crystal & symmetry & system & theory & remark & result & experiment \\
\hline
Co4N & Pm-3m & - & HSEsol & - & net moment 1.39 μB/atom & - \\
γ-GaSe & No. 160 & - & r2SCAN+D3(BJ)-ATM & without LO-TO splitting & top optical phonon 310 cm-1 & highest zone-centre phonon 307.4 cm⁻¹ (γ, single crystal, 298 K, A1 mode, Raman scattering) \\
wurtzite AlN & No. 186 & uniaxial strain ∥ [11-20]: +3.6% & GW (G₀W₀@PBE) & - & calculated smallest direct gap 5.191 eV & unstrained AlN (wurtzite, P63mc): band gap 6.28 eV (300 K) \\
HfSe2 & - & sheet & GGA-PBEsol & - & electron affinity 5.02 eV & - \\
ordered Hf0.75Ti0.25O2 & No. 47 & - & LAK & doubtful: it includes the strain energy of another functional's geometry & energy relative to the Immm order 9.718 meV/atom & - \\
ScLaBiFeO6 & R3 & +1.6% biaxial strain in the (0001) plane & GGA-PBEsol & - & calculated band gap 0.83 eV & - \\
PtCoPd & P3m1 & - & EAM (force field) & - & bulk modulus 239 GPa & - \\
SrLaCu10 & No. 191 & - & GGA-PBE & - & density of states within about 0.4 eV of the Fermi level 0.495 states/eV per atom & - \\
CdSn3S4 & No. 99 & at 6 gigapascals & rev-vdW-DF2 & - & volume 20.4 Å³/atom & - \\
NaCoO2 & No. 12 & - & GGA-PBE & - & mean distance from the Co site to its 4 nearest neighbours 1.886 Å & - \\
Na6LiAgS4 & No. 12 & - & revPBE & doubtful: it includes the strain energy of another functional's geometry & energy of formation -0.95 eV/atom & - \\
ordered W0.5Mo0.5S2 & No. 187 & - & optB88-vdW & - & calculated band gap 0.89 eV & W0.5Mo0.5S2 (alloy, P63/mmc): band gap 1.4 eV (photoluminescence at ambient conditions) \\
FeNiSi2 & Pmn21 & -1.5% biaxial strain in the (001) plane & GGA-PBEsol & - & energy relative to the unstrained cell 6.101 meV/atom; mean in-plane stress, positive in tension -5.615 GPa; density of states within about 0.2 eV of the Fermi level 0.111 states/eV per atom & - \\
BiGa2N3 & No. 156 & cell parameters taken from InGa2N3 & GGA-PBE & - & lowest optical phonon at the zone centre (negative if imaginary) -31.76 cm⁻¹ & - \\
Mg2GeSiO6 & No. 146 & biaxial ε_∥ = -0.5%, (0001) plane & r2SCAN meta-GGA & - & mean electron mass 0.42 m_e & - \\
ordered Sn0.25Si0.75C & No. 25 & - & r2SCAN+D3(BJ) & - & hole mass (harmonic mean over directions) 0.605 m_e & - \\
ordered MoS0.25Se1.75 & No. 6 & uniaxial strain ∥ [100]: -2.4% & GFN1-xTB (tight binding) & doubtful: it relaxed to a cell whose proportions differ from the given one's by over 8% & hole mass (harmonic mean over directions) 1.292 m_e; energy relative to the unstrained cell 4.552 meV/atom; uniaxial stress, positive in tension -3.109 GPa & - \\
rock-salt AgF & Fm-3m & - & TPSS & doubtful & density of states within about 0.2 eV of the Fermi level 0.191 states/eV per atom & - \\
Al2B2N3As & No. 8 & - & DFT-LDA & - & calculated band gap 0.00 eV & - \\
Mg3SSe2 & No. 156 & - & GGA-PBE & - & bulk modulus 48 GPa & - \\
cubic perovskite SrNbO3 & Pm-3m & - & GGA-PBE & - & Poisson's ratio (Hill average) 0.300; longitudinal speed of sound in a polycrystal 7.054 km/s; transverse speed of sound in a polycrystal 3.773 km/s; elastic Debye temperature 528.1 K & - \\
Pb4As & No. 139 & [100]–[001] shear strain: +3% & GGA-PBE & - & density of states within about 0.2 eV of the Fermi level 0.491 states/eV per atom; energy relative to the unstrained cell 1.503 meV/atom; shear stress 0.490 GPa & - \\
Lu2Mn3Co4C3 & No. 191 & - & GGA-PBE & - & calculated gap between filled and empty bands at the mesh's k-points, which can be wider than the band gap (0 if under 0.1 eV) 0.00 eV & - \\
HfTe2 & - & sheet, +1% biaxial strain in its plane & PW91 & - & lowest optical phonon at the zone centre (negative if imaginary) 83.21 cm⁻¹ & - \\